crystal; symmetry; measured; theory; volume [Å³/atom]
orthorhombic HgGaSbTe; Pmm2; -; r2SCAN+rVV10; 31.6
Ba16Hf7MoO32; P4/mmm; -; PBE0; 16.6
tetragonal Lu2Ni4SiP3; P4mm; -; DFT-r2SCAN; 13.6
monoclinic HfF4; -; volume 11.89 Å³/atom (diffraction); DFT-r2SCAN; 12.0
Ir3AsSe7; R3; -; r2SCAN+rVV10; 19.4
HeSr3Al2O6; I4/mmm; -; DFT-r2SCAN; 12.0
Ag8GaAl2; C2/m; -; DFT-r2SCAN; 16.7
cubic YbB12; Fm-3m; volume 7.99 Å³/atom (293 K, diffraction); DFT (LDA); 7.7
hexagonal Ir2B3; P6_3/mmc; -; DFT-r2SCAN; 10.2
rhombohedral In6IrO12; R-3; -; r2SCAN+rVV10; 12.1
cubic Sr16Al24O49Se3; F-43m; -; DFT-r2SCAN; 17.3
Ti2TaGe2; P4/mbm; -; DFT-r2SCAN; 16.0
tetragonal Tl2PbBi; P4mm; -; DFT-PBEsol; 30.0
hexagonal KIn2Bi2; P-6m2; -; r2SCAN+rVV10; 37.5
trigonal NaBa7Ta16O48; P-31m; -; r2SCANh; 15.5
tetragonal AgZn2InS4; I-42m; -; DFT-HSE06; 22.2
cubic CuBe2; Fd-3m; -; DFT-r2SCAN; 8.8
rhombohedral Na2TiTeO6; R3; -; DFT-r2SCAN; 12.4
trigonal Na8Tl7Ni8SbF48; P3; -; DFT-HSE06; 14.3
orthorhombic Mg2GeS4; Pnma; -; DFT-r2SCAN; 20.6
PtGa15Se40; P1; -; r2SCAN+rVV10; 25.6
orthorhombic Mg2ZnO3; Cmc2_1; -; DFT-r2SCAN; 11.8
VMo4Si3; I4/mcm; -; DFT-r2SCAN; 13.9
cubic NiRhBe2; Fm-3m; -; DFT-r2SCAN; 9.7
monoclinic K2CeMnO4; P2/m; -; r2SCAN+U; 15.5
monoclinic Al4C2SeS; Pc; -; DFT-r2SCAN; 15.9
BaGa2Te2Se2; Cccm; -; r2SCAN+rVV10; 32.2
monoclinic Cu5Zn4Te3O18; C2/c; Cu5Zn4Te3O18 (C2): volume 11.27 Å³/atom (diffraction); DFT-r2SCAN; 11.2
cubic La3PtCl3; I4_132; -; r2SCAN+rVV10; 30.2
tetragonal Y4Fe3Al16; P4/mmm; -; DFT-r2SCAN; 17.8
ZrRuH3; Cmcm; -; r2SCAN+rVV10; 8.7
trigonal Ba3Mg8Cd(PO4)8; P-3; -; r2SCAN0; 14.0